With PBEsol, we obtain for a (0001) film of Al (about 7 Å thick, with In for the outermost Al) (remark: doubtful) a density of states within about 0.2 eV of the Fermi level of 0.420 states/eV per atom.

Calculations on Bi2Cs4AsCl3 in Cm with r2SCAN yield a volume of 49.0 Å³/atom.

With PBEsol, we obtain for a (110)-oriented chalcopyrite GaInP2 surface (film 6.0 angstroms in thickness) an ionization energy of 5.33 eV.

Calculations on a (11-20)-oriented CoLuTeSe surface in P3m1 (film 5.6 angstroms in thickness) with LDA yield a work function of 4.05 eV.

With PBE, we obtain for a (11-20)-oriented 1T-PtTe2 surface (film 10.1 angstroms in thickness) a work function of 4.87 eV. When PtTe2 (1T, P-3m1) is measured, the work function is 4.65 eV (single crystal, (001) face, ultraviolet photoelectron spectroscopy).

Calculations on Si substituting for Ga in BaGa2H2 in P-3m1 (1 in 12) with AM05 yield a density of states within about 0.4 eV of the Fermi level of 0.120 states/eV per atom.

With PBEsol, we obtain for TiSn3S4Se4 in R3m (remark: doubtful) a lattice constant c of 17.64 Å.

Calculations on GaSb with PBE (remark: doubtful: the k-mesh, or the interpolation on it, may be too coarse) yield a shear modulus (Hill average) of 18.75 GPa, a Young's modulus (Hill average) of 49.41 GPa, an elastic constant C11 of 67.36 GPa, an elastic constant C12 of 34.21 GPa, an elastic constant C44 of 20.35 GPa and a Poisson's ratio (Hill average) of 0.318. In experiments on it, the shear modulus is 35.4 GPa (zincblende, isotropic polycrystal average), the Young's modulus is 85 GPa (polycrystal, 298 K), the C11 is 88.39 GPa (single crystal, 298 K), the C12 is 40.3 GPa (cubic), the C44 is 43.24 GPa (single crystal, 293 K, ultrasonic) and the Poisson's ratio is 0.31 (zincblende).

With PBE, we obtain for N substituting for O (3-fold site) in monoclinic HfO2 in P21/c (1 in 16) a lattice constant a of 5.174 Å, a lattice constant b of 5.204 Å, a lattice constant c of 5.337 Å, a mean distance from the doped site to its 3 nearest neighbours of 2.125 Å and a change in volume per atom of 0.717 %.

With PBE, we obtain for a (101)-oriented WHfO4 surface in P4/mmm (film 11.6 angstroms in thickness) a work function of 3.82 eV.

Calculations on a Ni dopant on a Mn site (Ni_Mn) in MnFe in Pm-3m (12.5% Ni doping) with LDA yield a density of states within about 0.4 eV of the Fermi level of 1.654 states/eV per atom, a spin polarisation near the Fermi level of 31.39 %, a net spin moment of the cell of 21.73 μB and a largest spin moment on one atom of 1.607 μB.

With PBE, we obtain for a (11-20)-oriented Al2In3P3As2 surface in R3m (film 8.3 angstroms in thickness) an electron affinity of 3.93 eV.

Calculations on the (001) surface of rock-salt KCl in Fm-3m (9.4 Å film) with PBEsol yield an ionization energy of 6.23 eV. When KCl (Fm-3m) is measured, the ionisation energy is 8.72 eV (photoelectric threshold).

With r2SCAN, we obtain for a (0001)-oriented β-Si3N4 surface (film 7.3 angstroms in thickness) an ionization energy of 6.01 eV.

With PBE, we obtain for neutral H at an interstitial site (H_i) in ReNaO4 in C2/c (24-atom supercell, referenced to the pure elements) (remark: doubtful: it includes the strain energy of another functional's geometry) a defect formation energy of 1.20 eV.

With r2SCAN, we obtain for Sb substituting for Te (next to 3 Cd and 1 Mg) in MgCdTe2 in P3m1 (1 in 18) a lattice constant a of 4.588 Å, a lattice constant c of 7.568 Å, a mean distance from the doped site to its 4 nearest neighbours of 2.794 Å and a change in volume per atom of -0.061 %.